DFT results

Formula & Space group & Method & Result & lab value \\
\hline
BaTi2O5 & Pnma & MACE-MPA-0 (machine-learned potential) & volume 14.3 Å³/atom & BaTi2O5 (C2): volume = 12.70 Å³/atom (293 K, diffraction) \\
Ni2CoAl4 & P4/mmm, tetragonal & DFT-PBEsol & formation energy -0.55 eV/atom & - \\
CdNi5 & Cmmm, orthorhombic & rVV10 & lowest optical phonon at the zone centre (negative if imaginary) 117.9 cm⁻¹ & - \\
LaPtAs & I41md & DFT (LDA) & density of states within about 0.2 eV of the Fermi level 0.493 states/eV per atom & - \\